Simulation summary

Calculations on HfTiInAl (P4mm) with DFT (r2SCAN) yield a density of states within about 0.4 eV of the Fermi level of 0.696 states/eV per atom.
Calculations on Nb2IrRh (P4/mmm) with BEEF-vdW yield a density of states within about 0.4 eV of the Fermi level of 0.868 states/eV per atom.
With DFT-PBEsol, we obtain for the neutral iridium vacancy (site 1 of 3) in YIr₃ (C2/m) (calculated in a cell of 36 atoms) a mean outward shift of the defect site's first shell of neighbours of -0.060 Å and a largest shift of a host atom of 0.175 Å.
Calculations on a neutral titanium-on-nickel antisite defect in TiNiAl₂ (P4/mmm) (32-atom host supercell, chemical potentials taken from the elemental phases) with vdW-DF2 (remark: doubtful: it includes the strain energy of another functional's geometry) yield a defect formation energy of 2.40 eV.
With rev-vdW-DF2, we obtain for 2H-WS2 (P63/mmc) a mean electron mass of 0.52 m_e.
With hybrid DFT (HSE06), we obtain for substitutional selenium on the sulfur site in a sheet of ZrS₂ (5.56% Se substitution) a height between the outermost atoms of 3.064 Å, a mean distance from the doped site to its 3 nearest neighbours of 2.694 Å and a change in area per atom of 0.456 %.
With DFT-PBEsol, we obtain for BaCoAuP (P4/nmm) an energy of formation of -0.74 eV/atom.
With DFT (r2SCAN), we obtain for the (1 1 0) surface of CdSnSb₂ (I4̄2d) (film thickness 13.8 Å) a calculated smallest direct gap of 0.652 eV.
With r²SCAN+D3(BJ)-ATM, we obtain for substitutional aluminum on the titanium site in TiSnS₄ (P3̄m1) (12.5% Al substitution) a largest spin moment on one atom of 0.103 μB.
Calculations on the (100) surface of Pd2AsTe (P21/c) (8.1 Å film) with DFT-PBEsol yield a density of states within about 0.2 eV of the Fermi level of 0.439 states/eV per atom.
Calculations on substitutional bismuth on the magnesium site in zinc-blende MgTe (substituted fraction x = 1/16) with DFT (r2SCAN) yield a net spin moment of the cell of 1 μB and a largest spin moment on one atom of 0.368 μB.
With HISS, we obtain for the (112̄0) surface of NaO (P6₃/mmc) (film thickness 7.4 Å) (remark: doubtful: it includes the strain energy of another functional's geometry) a surface energy of 0.70 J/m2.
Calculations on the neutral cadmium vacancy (next to 4 S) in Cd₆S₄SeTe (R3) (calculated in a cell of 24 atoms) with AM05 (remark: doubtful) yield a net spin moment of the cell of 0.002 μB and a largest spin moment on one atom of 0.000 μB.
With WC, we obtain for substitutional chlorine on the carbon site in CaC2-type YC₂ (substituted fraction x = 1/16) a density of states within about 0.4 eV of the Fermi level of 0.259 states/eV per atom.
With DFT-PBEsol, we obtain for the neutral molybdenum vacancy (site 5 of 5) in WMo₁₁ (Immm) (W-rich environment, 24 atoms per supercell) a defect formation energy of 3.26 eV.
Calculations on Cs₂CaF₄ (I4/mmm) with DFT-PBEsol yield a calculated band gap of 6.24 eV.
With MS1, we obtain for Sr₂TaNbO₇ (Amm2) a calculated band gap of 2.95 eV.
Calculations on Sc₂Pd₈Te (P4/mmm) with r²SCAN+D3(BJ)+SOC yield a density of states within about 0.4 eV of the Fermi level of 0.295 states/eV per atom.
With DFT (r2SCAN), we obtain for the (100) surface of Pt2CuIn (I4/mmm) (4.0 Å film) (remark: doubtful) a density of states within about 0.2 eV of the Fermi level of 0.447 states/eV per atom.
With DFT-PBEsol, we obtain for Fe₄Ni₃ (R3m) an energy of formation of 0.05 eV/atom.
Calculations on a neutral Zn-on-Cr antisite in BaZnCr2O8 (R-3) (36-atom cell) with hybrid DFT (HSE06) (remark: doubtful: a label or description may not fit the structure that was computed) yield a mean outward shift of the defect site's first shell of neighbours of 0.191 Å.
With DD-r²SCANH, we obtain for substitutional aluminum on the manganese site (site 2 of 2) in alpha-MnMoO₄ (12.5% Al substitution) (remark: not the ground state) a calculated widest gap near the Fermi level of 2.748 eV, a net spin moment of the cell of 34 μB and a largest spin moment on one atom of 4.358 μB.
With HSE12, we obtain for Fe₃Al₂Si₃ (P1̄) a calculated widest gap near the Fermi level of 1.384 eV and a calculated gap between filled and empty levels of 1.384 eV. When it is measured, the band gap is 0.18 eV (polycrystal, Arrhenius plot of resistivity).
With DFT-PBEsol, we obtain for the neutral titanium vacancy in Ti₂W₂N₃ (I4/mmm) (calculated in a cell of 35 atoms) a density of states within about 0.4 eV of the Fermi level of 0.386 states/eV per atom.
With DFT-PBEsol, we obtain for substitutional cobalt on the germanium site in Fe₁₃Ge₃ (Pm3̄m) (substituted fraction x = 1/6) a density of states within about 0.4 eV of the Fermi level of 0.924 states/eV per atom, a spin polarisation near the Fermi level of -5.80 %, a net spin moment of the cell of 54.2 μB and a largest spin moment on one atom of 2.439 μB.
With DFT (r2SCAN), we obtain for the (010) surface of Ba3Ga2Ge2 (Immm) (5.0 Å film) a calculated band gap of 0.00 eV.
Calculations on Pt₂Pd₉Cu (P4/mmm) with WC yield a density of states within about 0.4 eV of the Fermi level of 1.528 states/eV per atom.
With DFT (r2SCAN), we obtain for the neutral selenium vacancy (site 2 of 3) in HgZn₅S₃Se₃ (Pm) (24-atom host supercell, chemical potentials taken from the elemental phases) a defect formation energy of 3.99 eV.
Calculations on a neutral lanthanum-on-indium antisite defect in La₃Rh₂In₃ (P31m) (24-atom host supercell, chemical potentials taken from the elemental phases) with hybrid DFT (HSE06) (remark: doubtful: it includes the strain energy of another functional's geometry) yield a defect formation energy of 0.70 eV.
Calculations on Sr2ZnGeN (P21/m) with DFT-PBEsol yield a density of states within about 0.2 eV of the Fermi level of 0.519 states/eV per atom, a shear modulus (Hill average) of 27.16 GPa, a Young's modulus (Hill average) of 69.22 GPa, a Poisson's ratio (Hill average) of 0.274, a longitudinal speed of sound in a polycrystal of 4.262 km/s and a transverse speed of sound in a polycrystal of 2.377 km/s.
With DFT (r2SCAN), we obtain for substitutional lead on the tin site in KSn₂I₅ (Fmmm) (substituted fraction x = 1/8) (remark: doubtful: the cells may differ in a second way, such as a distortion that only some of them made, so their differences needn't come from the stated change) a lattice constant a of 12.92 Å and a lattice constant b of 12.70 Å.
With DFT (r2SCAN), we obtain for the (100) surface of BaAu2InSn (I-4m2) (9.3 Å film) a mean distance to the nearest neighbour of 2.912 Å, a distance between the film's outermost nuclei of 7.404 Å and a shortest distance between two atoms of 2.745 Å.